Simulation summary

Formula & Symmetry & Theory & Remark & Result & measured \\
\hline
ordered Hg0.5Cd0.5O & C2/m & r2SCAN meta-GGA & - & elastic stiffness constant C44 2.8 GPa; elastic stiffness constant C55 6.4 GPa; elastic stiffness constant C66 23.3 GPa; elastic stiffness constant C15 16.8 GPa; elastic stiffness constant C25 14.1 GPa; elastic stiffness constant C35 39.1 GPa & - \\
SrAg2C2O6 & P-3 & r2SCAN+rVV10 & elastically unstable & elastic stiffness constant C11 111 GPa; elastic stiffness constant C12 68.9 GPa; elastic stiffness constant C13 33.8 GPa; elastic stiffness constant C33 41.2 GPa; elastic stiffness constant C44 -8.5 GPa; elastic stiffness constant C14 -4.9 GPa & - \\
LaAu2GaAl & P4/nmm & r2SCAN meta-GGA & - & elastic stiffness constant C11 156 GPa; elastic stiffness constant C12 54.5 GPa; elastic stiffness constant C13 86.6 GPa; elastic stiffness constant C33 141 GPa; elastic stiffness constant C44 42.3 GPa; elastic stiffness constant C66 27.8 GPa & - \\
Bi2SmO4Br & P4/mmm & r2SCAN meta-GGA & - & elastic stiffness constant C11 169 GPa; elastic stiffness constant C12 86.5 GPa; elastic stiffness constant C13 31.8 GPa; elastic stiffness constant C33 81.4 GPa; elastic stiffness constant C44 24.2 GPa; elastic stiffness constant C66 81.7 GPa & - \\
Ga7In5 & P1 & r2SCAN meta-GGA & - & elastic stiffness constant C45 -4.8 GPa; elastic stiffness constant C46 1.5 GPa; elastic stiffness constant C56 2.9 GPa & - \\
PtNiP & P21/m & r2SCAN meta-GGA & - & elastic stiffness constant C46 22.1 GPa & - \\
TlNaRb2F6 & Fm-3m & r2SCAN meta-GGA & - & elastic stiffness constant C11 83.3 GPa; elastic stiffness constant C12 21.9 GPa; elastic stiffness constant C44 17.9 GPa & - \\
wurtzite CdSe & - & r2SCAN+rVV10 & - & elastic stiffness constant C11 73.5 GPa; elastic stiffness constant C12 47.0 GPa; elastic stiffness constant C13 40.2 GPa; elastic stiffness constant C33 83.1 GPa; elastic stiffness constant C44 12.1 GPa & C11 = 74.1 GPa (hexagonal, single crystal, constant electric field), C12 = 45.16 GPa (hexagonal, single crystal, 298 K), C13 = 39.4 GPa, C33 = 83.6 GPa (hexagonal, single crystal, constant electric field), C44 = 13.2 GPa \\